Simulation summary

1. N4NbTaTi2 (R3m), (0001) in-plane biaxial strain of +0.8%: LDA near-Fermi-level density of states (DOS, window half-width ≈ 0.2 eV) 0.434 states/eV per atom
2. CsCl-type LaAg (Pm-3m): GGA-PBE near-Fermi-level density of states (DOS, window half-width ≈ 0.2 eV) 1.083 states/eV per atom, mean Fermi speed 4.472 10⁵ m/s, Voigt–Reuss–Hill shear modulus 12.62 GPa, E_VRH 34.94 GPa, C11 57.64 GPa, C12 47.06 GPa [observed: C11 = 60.3 GPa (270 K, elastic constant measurement), C12 = 43.2 GPa (270 K, elastic constant measurement)]
3. MoRu (P4/mmm): GGA-PBE near-Fermi-level density of states (DOS, window half-width ≈ 0.2 eV) 1.107 states/eV per atom, mean Fermi speed 5.772 10⁵ m/s
4. Br2InP2V (P-6m2), uniaxially strained by -1% along [1-100]: PBE+D3(BJ) near-Fermi-level density of states (DOS, window half-width ≈ 0.2 eV) 0.577 states/eV per atom, ΔE vs. the undeformed cell 0.405 meV per atom, tension-positive uniaxial stress -0.540 GPa
5. Ag2PdSn (Pm), +1.6% uniaxial strain along [100]: GGA-PBEsol near-Fermi-level density of states (DOS, window half-width ≈ 0.2 eV) 0.352 states/eV per atom, ΔE vs. the undeformed cell 1.089 meV per atom, tension-positive uniaxial stress 1.175 GPa
6. FeMnNi6 (P4/mmm), (100) in-plane biaxial strain of +0.5%: GGA-PBE near-Fermi-level density of states (DOS, window half-width ≈ 0.2 eV) 0.702 states/eV per atom, spin polarization near the Fermi level -42.47 %, maximum site-projected spin moment 3.297 Bohr magnetons, ΔE vs. the undeformed cell 0.345 meV per atom
7. PtPd5Ge2Si (Pm), +2% uniaxial strain along [100], other dimensions held: GGA-PBE near-Fermi-level density of states (DOS, window half-width ≈ 0.2 eV) 0.229 states/eV per atom, ΔE vs. the undeformed cell 3.590 meV per atom, tension-positive uniaxial stress 3.720 GPa
8. Ba2CoMoO6 (Fm-3m), at a pressure of 10 GPa: GGA-PBEsol near-Fermi-level density of states (DOS, window half-width ≈ 0.2 eV) 0.423 states/eV per atom, spin polarization near the Fermi level -87.37 %, maximum site-projected spin moment 2.583 Bohr magnetons [observed: Ba2CoMoO6 (Fm-3m) at ambient pressure: ordered moment = 2 μB (for Co, 4 K, neutron diffraction)]
9. AlCuPt2 (P4/mmm): GGA-PBE near-Fermi-level density of states (DOS, window half-width ≈ 0.2 eV) 0.194 states/eV per atom, mean Fermi speed 5.569 10⁵ m/s
10. MoSi4Ti3 (Pm): GGA-PBEsol near-Fermi-level density of states (DOS, window half-width ≈ 0.2 eV) 0.608 states/eV per atom
11. Ni3PtZn4 (R3): LDA near-Fermi-level density of states (DOS, window half-width ≈ 0.2 eV) 0.492 states/eV per atom
12. In2NAs (P3m1), -1.5% biaxial strain in the (10-10) plane, other dimensions held: GGA-PBEsol near-Fermi-level density of states (DOS, window half-width ≈ 0.2 eV) 0.187 states/eV per atom, ΔE vs. the undeformed cell 5.877 meV per atom, mean in-plane normal stress in the tension-positive convention -2.938 GPa